Calculated properties

Ba<sub>3</sub>MoO<sub>6</sub> [P2<sub>1</sub>/c] / r2SCAN meta-GGA / calculated electronic band gap: 2.56 eV
Mg<sub>2</sub>Ni<sub>3</sub>O<sub>8</sub> [C2/m] / r²SCAN+U / calculated electronic band gap: 1.39 eV
BiCuW2O8 [P-1] / r2SCAN meta-GGA / calculated electronic band gap: 1.35 eV; vs observed: smallest direct gap = 1.97 eV (triclinic, powder, steady-state photoluminescence)
LaInTeO<sub>6</sub> [P-31c] / r2SCAN meta-GGA / calculated electronic band gap: 3.67 eV
HfNb<sub>3</sub>O<sub>6</sub> [R-3] / r2SCAN meta-GGA / calculated electronic band gap: 1.27 eV
YAgW<sub>2</sub>O<sub>8</sub> [C2/m] / r2SCAN meta-GGA / calculated electronic band gap: 3.33 eV
Hg<sub>3</sub>TeSe<sub>2</sub> [Cc] / r²SCAN+rVV10 / calculated electronic band gap: 0.00 eV
U2Ru2Sn [P4/mbm] / r2SCAN meta-GGA / calculated electronic band gap: 0.00 eV
Bi<sub>2</sub>OSe<sub>2</sub> [Cmc2<sub>1</sub>] / r²SCAN+rVV10 / calculated electronic band gap: 1.32 eV
CeBS<sub>3</sub> [Pna2<sub>1</sub>] / r2SCAN meta-GGA / calculated electronic band gap: 0.93 eV
Sr3Ni2O5 [Immm] / r²SCAN+U / calculated electronic band gap: 0.87 eV
SrIrP [P2<sub>1</sub>3] / r2SCAN meta-GGA / calculated electronic band gap: 0.00 eV